tetragonal ordered ZnSe₀.₂Te₀.₈ in I4̄; optPBE-vdW; volume 29 Å³/atom
monoclinic Fe₁₀CoPd in C2/m, -1% [010] uniaxial strain; PET-OMat-S (machine-learned potential); volume 12 Å³/atom
rhombohedral Li₅HF₄ in R3̄m, (0001) biaxial strain, ε = +3%; DFT-PBEsol; volume 8 Å³/atom
cubic RePd₁₂ in Im3̄; hybrid DFT (HSE06); volume 15 Å³/atom
monoclinic C₂H₈FN₄O₄P in Cc, -1.6% [001] uniaxial strain; r2SCAN+D3(BJ); volume 9 Å³/atom; vs measured: unstrained C2H8FN4O4P (Cc): volume = 9.40 Å³/atom (120 K, diffraction)
cubic NbCo₃Te₄ in P4̄3m; DFT-PBEsol; volume 22 Å³/atom
monoclinic BaBiO3 in C2/m, -1.5% biaxial strain in the (001) plane; PET-OMAD-S (machine-learned potential); volume 16 Å³/atom; vs measured: unstrained BaBiO3 (C2/m): volume = 16.42 Å³/atom (diffraction)
tetragonal ZnSe in P4₂/mnm; MACE-MPA-0 (machine-learned potential); volume 25 Å³/atom; vs measured: ZnSe (F-43m): volume = 22.76 Å³/atom (diffraction)
orthorhombic MgSc₃S in Cmmm; BEEF-vdW; volume 23 Å³/atom
tetragonal CFN in I4mm; SevenNet-0+D3(BJ) (machine-learned potential); volume 16 Å³/atom
monoclinic C₁₄H₂₄Si₂ in C2/m, P = 1.5 GPa; r2SCAN+rVV10; volume 9 Å³/atom; vs measured: C14H24Si2 (C2/m) at ambient pressure: volume = 10.27 Å³/atom (173 K, diffraction)
tetragonal VW₄Ge₃ in I4/mcm; PET-OMAD-S (machine-learned potential); volume 15 Å³/atom
α-Mg, (0001) biaxial strain, ε = +3%; PET-OMat-S (machine-learned potential); volume 24 Å³/atom; vs measured: unstrained Mg (P63/mmc): volume = 23.79 Å³/atom (diffraction)
CdMg2ZnS4 in P3m1; DFT-PBEsol; volume 22 Å³/atom
Fe2Co3Ge in C2/m; PET-OMat-S (machine-learned potential); volume 12 Å³/atom
monoclinic ZrGeO₄ in Cm; DFT-PBEsol; volume 13 Å³/atom; vs measured: ZrGeO4 (I41/a): volume = 10.41 Å³/atom (diffraction)